[DFT-r2SCAN] hexagonal BaAu2Al (P63/mmc): Bader partial charge averaged over Ba sites = 1.32 e, Bader partial charge averaged over Au sites = -1.43 e, Bader partial charge averaged over Al sites = 1.53 e
[r2SCAN+rVV10] monoclinic K2TcBr2Cl4 (C2/m): energy above the ground-state hull = 4 meV/atom, E_coh = 3.42 eV/atom, D_calc = 3.24 g/cc
[DFT-r2SCAN] cubic ScIrZnGa (F-43m): average volume per atom = 15.1 Å³ per atom
[DFT-r2SCAN] rhombohedral V6Fe7 (R-3m): logarithmic derivative of the magnetic moment with respect to volume = 2.44, bulk modulus B = 155 GPa
[DFT-r2SCAN] α-Na3AlF6: G = 32.2 GPa, modulus of elasticity in tension = 81.6 GPa, Poisson coefficient = 0.27, D_calc = 3.02 g/cc, bulk modulus B = 58.0 GPa, A^U = 0.29; vs expt.: shear modulus = 27 GPa (polycrystal, 99.5% dense, resonance frequency and static compression), Young's modulus = 68 GPa (polycrystal, 99.5% dense, resonance frequency and static compression), Poisson's ratio = 0.24 (polycrystal, 99.5% dense, resonance frequency), density = 2.97 g/cm³ (cryolite, 298 K)
[DFT-r2SCAN] tetragonal Ca2BeN2 (I4/mmm): energy above the ground-state hull = 0.0 meV/atom, E_coh = 4.65 eV/atom, D_calc = 2.69 g/cc
[DFT-r2SCAN] monoclinic Cu2CdGeTeS3 (Cm): elastic stiffness C44 = 36.5 GPa, elastic stiffness C55 = 37.3 GPa, elastic stiffness C66 = 17.0 GPa, elastic stiffness C15 = -0.1 GPa, elastic stiffness C25 = 0.3 GPa, elastic stiffness C35 = 0.9 GPa
[r2SCAN+rVV10 shifted to the HSE06 gap] C14H12Cl2O2 (P-1): static refractive index n(0) = 1.87, high-frequency dielectric constant = 3.49, index of refraction n for 589 nm light = 1.97, optical birefringence (λ → ∞) = 0.533, birefringence at 589 nm = 0.671, Abbe's number = 8.9
[DFT-r2SCAN] monoclinic Zn3(BO3)(PO4) (Cm): average atomic basin volume of zinc from Bader analysis = 9.4 Å3, average atomic basin volume of boron from Bader analysis = 1.7 Å3, average atomic basin volume of phosphorus from Bader analysis = 2.8 Å3, average atomic basin volume of oxygen from Bader analysis = 14.0 Å3
[DFT-r2SCAN] monoclinic Hf3Ti4Bi2 (C2/m): formation enthalpy = -0.08 eV/atom
[DFT-r2SCAN] cubic CrZn6 (Fm-3m): compression modulus = 84 GPa
[DFT-HSE06] cubic MgMnCr4Se8 (F-43m): computed direct gap Eg^dir = 1.91 eV